At the r²SCAN+rVV10 level, GaAgCs<sub>2</sub>F<sub>6</sub> [P6<sub>3</sub>mc] shows a cell volume per atom of 17.1 Å³ per atom.
According to DFT-PBE, Au3Tl2Bi [P-6m2] has a cell volume per atom of 26.8 Å³ per atom.
According to r²SCAN+rVV10, ilmenite-type ZnSiO3 [R-3] has a cell volume per atom of 8.9 Å³ per atom. Experiment gives ZnSiO3 (C2/c) a volume of 11.05 Å³/atom (diffraction).
According to DFT-r2SCAN, PtZnGe [Pnma] has a cell volume per atom of 15.9 Å³ per atom.
At the DFT-PBEsol level, tetragonal SrMgIn$_8$ [P4/m] shows a cell volume per atom of 25.9 Å³ per atom.
According to DFT-r2SCAN, hexagonal Li$_2$Mg$_2$S$_3$ [P6$_3$/mmc] has a cell volume per atom of 16.5 Å³ per atom.
At the DFT-r2SCAN level, rhombohedral Rb$_2$Sr$_2$W$_3$O$_{12}$ [R$\bar{3}$] shows a cell volume per atom of 13.1 Å³ per atom.
At the DFT-r2SCAN level, monoclinic ZnAl$_2$As$_4$ [P2$_1$] shows a cell volume per atom of 23.2 Å³ per atom.
At the r²SCAN+rVV10 level, tetragonal Ti$_2$In$_5$ [P4/mbm] shows a cell volume per atom of 21.3 Å³ per atom.
At the DFT-PBEsol level, monoclinic PdOsP$_2$Se$_2$ [P2$_1$] shows a cell volume per atom of 16.7 Å³ per atom.
According to r²SCAN+rVV10, monoclinic K$_5$V$_3$F$_{20}$ [P2$_1$/c] has a cell volume per atom of 13.8 Å³ per atom.
At the DFT-r2SCAN level, half-Heusler LuNiBi shows a cell volume per atom of 21.4 Å³ per atom.
According to r²SCAN+rVV10, orthorhombic Nb$_2$OCl$_7$ [Fmm2] has a cell volume per atom of 29.4 Å³ per atom.
According to DFT-r2SCAN, hexagonal CaCuZn$_4$ [P$\bar{6}$m2] has a cell volume per atom of 16.6 Å³ per atom.
According to DFT-PBEsol, hexagonal Au$_2$TlPb [P$\bar{6}$m2] has a cell volume per atom of 24.3 Å³ per atom.
According to r²SCAN+rVV10, orthorhombic ordered Na$_{0.25}$Li$_{0.75}$I [Pmn2$_1$] has a cell volume per atom of 34.6 Å³ per atom.
At the r²SCAN+rVV10 level, cubic KTlCl$_2$ [Fm$\bar{3}$m] shows a cell volume per atom of 26.8 Å³ per atom.
According to r²SCAN+rVV10, cubic TlTe [Pm$\bar{3}$m] has a cell volume per atom of 30.4 Å³ per atom. In the lab, TlTe (I4/mcm) shows a volume of 32.37 Å³/atom (diffraction).
According to r²SCAN+rVV10, cubic Ti$_3$Te [Pm$\bar{3}$n] has a cell volume per atom of 17.3 Å³ per atom.
At the DFT-r2SCAN level, GaAl3O6 [Pna21] shows a cell volume per atom of 9.2 Å³ per atom.
At the vdW-DF-cx level, monoclinic Sb$_2$OSe$_2$ [C2] shows a cell volume per atom of 22.7 Å³ per atom.
At the DFT-r2SCAN level, cubic NbH$_3$ [Pm$\bar{3}$n] shows a cell volume per atom of 6.3 Å³ per atom.
According to r²SCAN+rVV10, HgSO4 [Pmn21] has a cell volume per atom of 12.6 Å³ per atom. In the lab, it shows a volume of 12.65 Å³/atom (diffraction).
At the DFT-r2SCAN level, hexagonal NaZrMnH$_6$ [P6$_3$mc] shows a cell volume per atom of 7.7 Å³ per atom.